MgLi2GeSe4 (#121) by r2SCAN+rVV10 -> bulk modulus 39 GPa
InPO4 (#31) by r2SCAN -> volume per atom 11.5 Å³ per atom; vs experiment: InPO4 (Cmcm): volume = 11.75 Å³/atom (diffraction)
Sc6AuNaI12 (#148) by r2SCAN+rVV10 -> calculated band-gap energy 0.83 eV
AlIrNbLi (#216) by HSE06 -> calculated smallest direct band-gap energy E_g,dir 1.52 eV, calculated E_gap with SO coupling 0.64 eV
PtNi (#156) by r2SCAN -> bulk modulus 226 GPa
V2Be2O7 (#15) by r2SCAN+rVV10 -> calculated density 3.31 g/cc, E_coh 6.02 eV atom⁻¹
MoBi16Sb15Te48 (#8) by r2SCAN+rVV10 -> enthalpy of formation -0.20 eV atom⁻¹
Sc4CsB6O2 (#166) by r2SCAN+rVV10 -> calculated density 4.45 g/cc, E_compound − E_competing phases 113 meV/atom, E_coh 6.17 eV atom⁻¹, N(E_F) 0.17 per eV per atom
NiCo2Si (#216) by r2SCAN -> volume per atom 10.8 Å³ per atom
MgAg2O2 (#166) by r2SCAN -> enthalpy of formation -1.20 eV atom⁻¹
In2ZnS4 (#82) by r2SCAN+rVV10 -> calculated density 4.24 g/cc, E_compound − E_competing phases 30 meV/atom, E_coh 3.56 eV atom⁻¹; vs experiment: In2ZnS4 (layered hexagonal): density = 4.38 g/cm³
Pb4Pt3Sn5O24 (P2) by HSEsol -> calculated band-gap energy 1.83 eV
Ti2BN (#63) by r2SCAN -> rigidity modulus 164 GPa, Young's modulus 401 GPa
TiV2Mn2 (I4/mmm) by r2SCAN -> volume per atom 12.9 Å³ per atom
Ag2CdGeS4 (Pmn21) by r2SCAN -> bulk modulus 59 GPa
CaGeO3 wollastonite (#2) by r2SCAN -> calculated density 3.69 g/cc, E_compound − E_competing phases 12 meV/atom, E_coh 5.42 eV atom⁻¹; vs experiment: density = 3.75 g/cm³ (wollastonite type)
MgCdS2 (I-42d), (110) surface by r2SCAN -> surface energy 0.40 J/m^2
La2BC (C2/m), (001) surface by r2SCAN -> surface energy 0.42 J/m^2
Cd6Te5S (#8) by r2SCAN+rVV10 -> enthalpy of formation -0.55 eV atom⁻¹
ZnCd2Se3 (#9) by the study of doping limits (r2SCAN, against HSE06's band edges) -> n-type doping limit below the CBM -0.71 eV, Fermi-level limit for hole doping, measured upward from the top of the valence band -0.22 eV
Li2Mg5Ti3O5N3F2 (P4mm) by r2SCAN+rVV10 -> calculated band-gap energy 0.00 eV
GaInZnS4 (#82) by r2SCAN+rVV10 -> bulk modulus 49 GPa
GaRbGe4Se10 (#2) by r2SCAN+rVV10 -> volume per atom 30.6 Å³ per atom
MgCa3Te4O16 (#3) by r2SCAN -> clamped-ion permittivity ε_∞ computed with the r2SCAN functional 3.32
Ba3NiO4 (R-3) by r2SCAN+U -> volume per atom 18.5 Å³ per atom
Pd4Fe4B (1 1 0) (#139) by r2SCAN -> surface energy 1.70 J/m^2
orthorhombic HfPbO3 (#55) by r2SCAN -> volume per atom 14.1 Å³ per atom; vs experiment: volume = 14.12 Å³/atom (diffraction)
CoSc3Sb2 (1 0 1) (#62) by r2SCAN -> surface energy 0.99 J/m^2
Mn2Ni3Bi4 (P42/m) by r2SCAN -> enthalpy of formation 0.01 eV atom⁻¹
K4Li3Tl2Ga3F18 (P-3m1) by r2SCAN -> STH level depth 2.81 eV, E_ST(h⁺) 1.21 eV
CdMgGe2N4 (#7) by a fit to the RPA's screening (on r2SCAN's bands) -> inverse screening radius 1.39 Å⁻¹
V7TiAl7BO28 (#1) by r2SCANh (remark: the magnetic order is undecided) -> total magnetic moment per atom 0.16 μ_B/atom